## CdPO3 (R3), -1.2% uniaxial strain along [0001]
PBEsol results
mean transverse strain ε_trans: 0.169 %

## copper (Cu)
PBE results
stiffness matrix element C44: 74.72 GPa
ν_H: 0.341
longitudinal sound velocity v_l (polycrystalline): 4.797 km/s
transverse acoustic velocity v_T in polycrystalline form: 2.358 km/s
elastic Debye temperature θ_D: 342.7 K
measured: C44 = 75.7 GPa (single crystal, 298 K), Poisson's ratio = 0.35 (fcc), longitudinal speed of sound = 4.7 km/s (polycrystal, 293 K), transverse speed of sound = 2.27 km/s (approximate), Debye temperature = 330 K (single crystal, from elastic constants, from literature single-crystal elastic constants)

## monoclinic AlIn₂PAs₂ (Cm)
PBE results
volume: 26.3 Å³/atom

## tetragonal magnesium gallium oxide (MgGa₂O₄) (I4/mmm)
PBE results
calculated bandgap energy: 0.00 eV

## alpha-CsCl (Pm-3m)
GW (G0W0 from PBE) results
calculated bandgap energy: 7.91 eV
measured: band gap = 8.3 eV (CsCl type, mostly low-temperature values)

## high quartz (silicon(IV) oxide), +0.5% uniaxial strain parallel to [1-100]
GLLB-SC results
remark: doubtful
hole conductivity effective mass (directional harmonic mean): 2.984 m₀

## hexagonal Ta₂NbC₃ (tantalum niobium carbide) (P-6)
PBEsol results
formation energy per atom: -0.12 eV per atom

## cubic Pb₂TiSnO₆ (lead titanium tin oxide) (Fm-3m)
GW (G0W0 from PBE) results
calculated E_g (direct): 3.787 eV

## galena (lead sulphide) (Fm-3m), +2.4% uniaxial strain parallel to [111]
GW (G0W0 from PBE) results
calculated E_g (direct): 0.821 eV
measured: unstrained PbS (rocksalt, Fm-3m): smallest direct gap = 0.41 eV (300 K, direct)

## CdO, sheet, on the lattice of SnO
TPSS results
ionization potential (IP): 5.23 eV

## CsCl-type AuLu, (111) in-plane biaxial strain of -3%
PBE results
electronic DOS in a window of about ±0.2 eV centered on the Fermi energy: 0.491 states/eV per atom
average Fermi velocity: 7.087 10⁵ m/s
E(ε) − E(0): 18.90 meV/atom
average in-plane stress (tensile positive): -4.673 GPa

## trigonal Sb₃Al₃PAs₅ (P3m1)
PET-OMat-S (machine-learned potential) results
remark: without LO-TO splitting
maximum zone-center phonon frequency (no LO-TO splitting): 362 1/cm

## rhombohedral PbSnP₂ (lead tin phosphide) (R3m)
LDA results
calculated bandgap energy: 0.26 eV

## tetragonal BaSnNb₂O₆ (barium tin niobium oxide) (P4/mmm)
MACE-MPA-0 (machine-learned potential) results
formation energy per atom: -2.45 eV per atom

## Al4Se3S (P3m1), +1% uniaxial strain along [11-20]
PET-OMAD-S+D3(BJ) (machine-learned potential) results
E(ε) − E(0): 0.428 meV/atom
applied uniaxial stress (σ > 0 for tension): 0.691 GPa

## tetragonal ordered AlP₀.₅Sb₀.₅ (P-4m2), -2.4% uniaxial strain parallel to [100]
PET-OMat-S (machine-learned potential) results
volume: 24.9 Å³/atom

## orthorhombic CsYCdSe₃ (cesium yttrium cadmium selenide) (Cmcm), (010) in-plane biaxial strain of -2%
PBE results
first-shell Cd bond distance (max.): 2.693 Å
lattice strain Δd/d_0 of the (010) planes: 1.223 %

## beta-tritin tetranitride, -1.5% uniaxial strain parallel to [0001]
r2SCAN results
volume: 16.5 Å³/atom

## trigonal ordered Ga₀.₅Al₀.₅N (P3m1)
PW91 results
compression modulus: 178 GPa

## cubic Heusler GaMn₃, (001) in-plane biaxial strain of +0.5%
SevenNet-l3i5 (machine-learned potential) results
remark: not the ground state
volume: 12.1 Å³/atom

## TiSi3C4 (P3m1)
r²SCAN0 results
calculated E_g (direct): 3.192 eV

## Mn2CoO3 (P-3m1)
rigid-ion Morse (force field) results
remark: doubtful: it relaxed to a cell whose proportions differ from the given one's by over 8%
minimum optical phonon frequency ω_min at the Γ point (imaginary modes negative): 122.6 1/cm

## VGe2Sb (R3m)
PET-OMAD-S (machine-learned potential) results
formation energy per atom: 0.15 eV per atom

## tetragonal MnGe₄Se₂Te₃ (I4mm), +1% uniaxial strain parallel to [001]
SevenNet-l3i5 (machine-learned potential) results
E(ε) − E(0): 0.357 meV/atom
applied uniaxial stress (σ > 0 for tension): 0.447 GPa

## tetragonal ordered CsBr₀.₅I₀.₅ (P4/mmm), (001) in-plane biaxial strain of -0.5%
PBE results
minimum optical phonon frequency ω_min at the Γ point (imaginary modes negative): 30.59 1/cm
average ε_∞: 3.103

## CuSnO2 (P4/nmm)
LDA results
formation energy per atom: -1.07 eV per atom

## monoclinic Al₃As₂Sb (Cm)
r2SCAN results
mean bond length between the Al site and its 4 nearest neighbours: 2.533 Å

## trigonal Ga₄TeSe₂S (P3m1)
HSE06@PBE results
calculated E_g (direct): 1.004 eV

## trigonal SnHfS₂Se₂ (P3m1)
HSE06@PBE results
calculated E_g (direct): 1.669 eV

## tetragonal ordered W₀.₅Mo₀.₅O₃ (P4cc), (001) in-plane biaxial strain of -1.5%
mBJ results
hole conductivity effective mass (directional harmonic mean): 1.355 m₀

## trigonal HfSTe (P3m1), -2% uniaxial strain parallel to [11-20]
LDA results
calculated bandgap energy: 0.00 eV

## hexagonal ordered W₀.₄Mo₀.₆N (P-6m2)
PET-MAD-S 1.6 (machine-learned potential) results
remark: without LO-TO splitting
maximum zone-center phonon frequency (no LO-TO splitting): 516 1/cm